Task: estimate the PET-MAD-S 1.6 (machine-learned potential) result for a sheet of HfZrTaSe6 (+0.75% biaxial strain in its plane).
Answer: strain-induced change in total energy 1.235 meV per atom and avg. in-plane σ2D (tension > 0) 0.656 N/m

Q: What does r2SCAN meta-GGA give for K4NiV2O6 (C2/m)?
A: The net spin moment is 0.00 μ_B/atom.

Task: estimate the RPBE+SOC result for a sheet of WVSSe3.
Answer: electronic density of states near the Fermi level (within about 0.2 eV) 0.641 states/eV per atom

Task: estimate the PET-OMat-S (machine-learned potential) result for Ge3Si (P3m1) (+6.75% shear strain between [0001] and [11-20]).
Answer: strain-induced change in total energy 13.07 meV per atom and shear stress 2.723 GPa

Task: estimate the DFT-LDA result for ZnIn2SiO6 (I4/m).
Answer: calculated smallest direct gap 1.056 eV

Q: What does PBE+D3(BJ) give for Al4PSb3 (P-4m2) (+1.5% shear strain between [001] and [110])?
A: The calculated electronic band gap is 0.79 eV.

Q: What does DFT (PBEsol) give for RuNiGe2 (Pmc21)?
A: The formation enthalpy is -0.34 eV/atom.

Q: What does DFT (PBEsol) give for TaWCN (Pmm2) (+1% biaxial strain in the (001) plane)?
A: The lattice parameter a is 2.876 Å, the lattice constant b is 2.950 Å, the cell parameter along the c axis is 5.024 Å, the density ρ is 15.23 g cm⁻³, the average distance from each atom to its closest neighbor is 2.213 Å and the minimum distance from Ta to its nearest neighbors is 2.224 Å.

Task: estimate the WC result for B32 LiCd (remark: without LO-TO splitting).
Answer: highest-frequency Γ mode without LO–TO splitting 359 cm-1

Task: estimate the DFT (PBEsol) result for cubic Ag2O (remark: without LO-TO splitting).
Answer: highest-frequency Γ mode without LO–TO splitting 568 cm-1
As measured, Ag2O (Pn-3m) has a highest zone-centre phonon of 540 cm⁻¹ (powder, 300 K, far-infrared absorption).

Task: estimate the DFT-LDA result for W6CdSnSe6 (P-6) (remark: doubtful: it includes the strain energy of another functional's geometry).
Answer: formation enthalpy -0.12 eV/atom

Task: estimate the SevenNet-0 (machine-learned potential) result for CdZn4O5 (R3m).
Answer: lowest zone-center optical phonon frequency (negative if imaginary) 40.79 cm-1

Task: estimate the DFT-LDA result for Al4Se3S (P3m1).
Answer: harmonic average of the effective mass of holes over crystal directions 0.408 m0

Task: estimate the DFT (PBEsol) result for Mo2Ir2NiSi4 (P3m1) (on the lattice of Mo2Co2NiSi4).
Answer: average distance from each atom to its closest neighbor 2.290 Å and mean distance d_avg of the 8 nearest atoms from the Ir site 2.388 Å

Q: What does DFT (PBEsol) give for monoclinic Ni4B3 (+2% biaxial strain in the (001) plane)?
A: The electronic density of states near the Fermi level (within about 0.4 eV) is 0.433 states/eV per atom.

Task: estimate the DFT (PBEsol) result for cinnabar HgTe (+2% biaxial strain in the (0001) plane, other dimensions held) (remark: without LO-TO splitting).
Answer: highest-frequency Γ mode without LO–TO splitting 165 cm-1
As measured, HgTe (zinc blende, F-43m) has a highest zone-centre phonon of 116 cm⁻¹ (film, 1.5 K, resonant Raman scattering).